Simulation summary

According to PBEsol+DMFT, Ba2RuRhGe2 in P-4m2 has a theoretical electronic band gap of 0.00 eV.
According to DD-r²SCANH, Cd₂RbCsP₂ in P4mm, #99 has a theoretical electronic band gap of 1.46 eV.
At the r²SCAN+SOC level, CuMoNbTi in F4̄3m, #216 (+1% biaxial strain in the (001) plane) shows a theoretical electronic band gap of 0.00 eV.
At the HSE06 level, PbSrNa₂Cl₆ in R3, #146 shows a theoretical electronic band gap of 5.35 eV.
At the PBE0 level, zinc blende magnesium selenide shows a theoretical electronic band gap of 4.27 eV. Experimentally, it has a band gap of 4.05 eV (zinc blende, 300 K).
At the PBE0 level, InScYN₃ in Imm2, #44 shows a theoretical electronic band gap of 2.99 eV.
According to HSE06, scheelite calcium tungstate (-1.5% uniaxial strain along [001]) has a theoretical electronic band gap of 5.82 eV.
According to PBEsol, InGa5N6 in P31m has a theoretical electronic band gap of 1.36 eV.
According to HSE06, Nb2GaC MAX phase in P63/mmc (+1.5% biaxial strain in the (0001) plane) has a theoretical electronic band gap of 0.00 eV.
According to PBEsol, SnRbSe₂F in P2₁/m, #11 has a theoretical electronic band gap of 0.84 eV.
According to PBEsol+DMFT, WNbAsP in Imm2, #44 has a theoretical electronic band gap of 0.00 eV.
According to AM05, alpha-titanium (-1% uniaxial strain along [11-20]) has a theoretical electronic band gap of 0.00 eV. In experiments on unstrained Ti (P63/mmc), the band gap is 0 eV (a metal, no gap).